{"formula": "CuInTeS", "sg": "Cc", "xc": "HSE06+D3", "cell volume per atom [Å³/atom]": 24.4}
{"formula": "Bi4Te2S", "sg": "R-3m", "xc": "r²SCAN+D4", "cell volume per atom [Å³/atom]": 33.0}
{"formula": "CaCuIn5", "sg": "P4/mmm", "xc": "DFT (r2SCAN)", "cell volume per atom [Å³/atom]": 23.6}
{"formula": "Mg2Mn3O7", "sg": "P-1", "xc": "DFT (r2SCAN)", "cell volume per atom [Å³/atom]": 10.6}
{"formula": "Bi3InO6", "sg": "Cmc2_1", "xc": "DFT (r2SCAN)", "cell volume per atom [Å³/atom]": 16.0}
{"formula": "pyrochlore Sm2Ti2O7", "xc": "DFT (r2SCAN)", "cell volume per atom [Å³/atom]": 12.2}
{"formula": "MnTiO3-I", "observed": "volume 10.89 Å³/atom (diffraction)", "xc": "r²SCAN+U+rVV10", "cell volume per atom [Å³/atom]": 10.8}
{"formula": "Ge2Sb2S5", "sg": "P-3m1", "xc": "r²SCAN+D4", "cell volume per atom [Å³/atom]": 22.3}
{"formula": "ordered VTe0.0625Se0.9375", "sg": "Fmm2", "xc": "DFT (r2SCAN)", "cell volume per atom [Å³/atom]": 18.7}
{"formula": "Nb3Be2B2", "sg": "Immm", "xc": "DFT (PBEsol)", "cell volume per atom [Å³/atom]": 11.1}
{"formula": "BaGe7P12", "sg": "R-3", "xc": "r²SCAN+rVV10", "cell volume per atom [Å³/atom]": 21.5}
{"formula": "cubic BAs", "observed": "volume 13.63 Å³/atom (diffraction)", "xc": "hybrid DFT (HSE06)", "cell volume per atom [Å³/atom]": 13.6}
{"formula": "Sr24Ca7PdO32", "sg": "R3m", "xc": "PBE0", "cell volume per atom [Å³/atom]": 16.3}
{"formula": "La8Cu7CoO24", "sg": "Pm-3m", "xc": "r²SCAN+U", "cell volume per atom [Å³/atom]": 11.4}
{"formula": "ThCu2P2", "sg": "P-3m1", "observed": "volume 18.18 Å³/atom (diffraction)", "xc": "DFT (r2SCAN)", "cell volume per atom [Å³/atom]": 18.1}
{"formula": "AlSe", "sg": "P63/mmc", "xc": "r²SCAN+rVV10", "cell volume per atom [Å³/atom]": 25.0}